Ga6N3P2As (Pm), neutral nitrogen vacancy (V_N) (site 1 of 3), calculated in a cell of 24 atoms / r2SCAN / average outward displacement of the defect's nearest neighbors: 0.001 Å / maximum host-atom displacement: 0.199 Å
Ta2NbW3Mo6 (Immm), (001) surface, d_slab = 13.4 Å / HSEsol / theoretical bandgap: 0.0 eV
BaH4O2Br2 (C2/c), (001) surface, d_slab = 3.8 Å / MACE-MPA-0+D3(BJ) (machine-learned potential) / γ_surf: 0.3 J m-2
CoPt4, (10-11) film, about 7 Å thick ({733} on the underlying cubic axes), with Ni for the outermost Pt / r2SCAN / magnetic moment per atom: 0.7 μB per atom
CaNiAsN (P4/nmm), strontium replacing calcium (Sr_Ca), 1 out of 8 / PBEsol / substitution energy: 0.2 eV
Zr3CuAl3Si2 (P31m), zinc replacing aluminum (Zn_Al), 1 out of 9 / r2SCAN / substitution energy: 0.4 eV
Sc4HfAl2 (R-3m), (11-20) surface, d_slab = 9.6 Å / HSE06 / theoretical bandgap: 0.0 eV
zirconium ruthenium phosphide (ZrRuP) (P31m), antimony replacing phosphorus (Sb_P) (next to 3 Ru and 6 Zr), 1 out of 9 / r2SCAN / substitution energy: 2.2 eV
AgCd2GaS4 (I-42m), (100) surface, d_slab = 5.7 Å / r2SCAN / theoretical minimum direct energy gap: 1.973 eV; vs expt.: bulk AgCd2GaS4 (Pmn21): band gap 2.28 eV (single crystal, 297 K, optical absorption edge)
Ti5VN3 (Cmmm), Cr substituting for V, 1 in 4 / r2SCAN / near-EF spin polarization: 3.84 %
YSc3Cu4 (P4/mmm), neutral yttrium-on-scandium antisite defect (Y_Sc) (site 1 of 3), 32-atom supercell, referenced to the pure elements / HSE06 (remark: doubtful: it includes the strain energy of another functional's geometry) / E_f: 0.3 eV
Ta4Ga2N (Pbam), (100) surface, d_slab = 10.8 Å / PBEsol / E_vac − EF: 4.4 eV
PdCo2Ta4Se12 (C2/m), freestanding sheet, 1 layer thick / rev-vdW-DF2 / theoretical bandgap: 0.0 eV
Ba3Ga2 (P4/mbm), neutral Kr interstitial, 30-atom cell / PBEsol / electronic DOS in a window of about ±0.4 eV centered on the Fermi energy: 1.120 states/eV per atom
CaPd2SiP (I4mm) / r2SCAN / a-axis lattice constant: 4.136 Å / cell parameter along the c axis: 9.893 Å
Ta2VO6 (P42/mnm) / r²SCAN-L (remark: not the ground state) / maximum local spin moment: 2.400 μ_B
Ti2TaSn (P42/mmc), zirconium replacing titanium (Zr_Ti), 1 out of 16 / PET-OMat-S (machine-learned potential) / substitution energy: 0.1 eV
SrRhAuGa2 (P4/nmm), neutral Ga-on-Sr antisite, 30-atom cell, from the pure elements / MACE-MPA-0 (machine-learned potential) / E_f: 2.2 eV
ordered Mg0.125Cd0.75Zn0.125S (P-42m), neutral sulfur vacancy (V_S) (next to 3 Cd and 1 Mg), calculated in a cell of 32 atoms / HSE06 / theoretical maximum gap around the Fermi energy: 2.354 eV / theoretical energy gap between occupied and unoccupied states: 2.354 eV
Nb5C2 (C2/c) / vdW-DF-cx / electronic DOS in a window of about ±0.4 eV centered on the Fermi energy: 0.655 states/eV per atom
rock-salt yttrium monosulphide (Fm-3m), (001) surface, d_slab = 8.2 Å / PET-OMat-S (machine-learned potential) / γ_surf: 0.4 J m-2
BaSrMgIn (F-43m) / r2SCAN / a-axis lattice constant: 8.412 Å / volumetric mass density: 4.063 g/cm³ / ⟨dNN⟩: 3.642 Å / shortest interatomic contact: 3.642 Å
nickel dichloride (NiCl2) (P63mc), freestanding sheet, 3L / HSE06 (remark: doubtful) / VBM depth below vacuum: 8.0 eV
Ta2NbSi2 (P4/mbm) / PET-OMAD-S (machine-learned potential) / volume: 15 Å³ per atom
B2 CoFe (Pm-3m), Cd substituting for Fe, 1 in 16 / rVV10 (remark: doubtful: it includes the strain energy of another functional's geometry) / substitution energy: 1.2 eV
Pb4SnSe5 (Immm) / r2SCAN (remark: doubtful) / harmonic average of the effective mass of holes over crystal directions: 0.106 mₑ
ordered Hg0.4Zn0.6S0.8Se0.2 (Cm), (010) surface, d_slab = 3.9 Å / vdW-DF-cx / VBM depth below vacuum: 5.7 eV
Sc4C2SbP (Amm2) / PET-OMat-S (machine-learned potential) / volume: 17 Å³ per atom
Pt3In2 (P63/mmc), silicon replacing indium (Si_In) (site 3 of 3), 1 out of 16 / vdW-DF3-opt2 / electronic DOS in a window of about ±0.4 eV centered on the Fermi energy: 0.232 states/eV per atom
Ag5Cu3 (Cm) / r2SCAN / electronic DOS in a window of about ±0.4 eV centered on the Fermi energy: 0.273 states/eV per atom
ferrous sulphate (FeSO4) (Pmn21), (100) surface, d_slab = 11.9 Å / SevenNet-l3i5 (machine-learned potential) (remark: not the ground state) / γ_surf: 0.3 J m-2
Ca3PtPd2Ni6 (C2/m), Ag substituting for Ni, 1 in 18 / PBEsol (remark: doubtful: it relaxed to a cell whose proportions differ from the given one's by over 8%) / substitution energy: 0.2 eV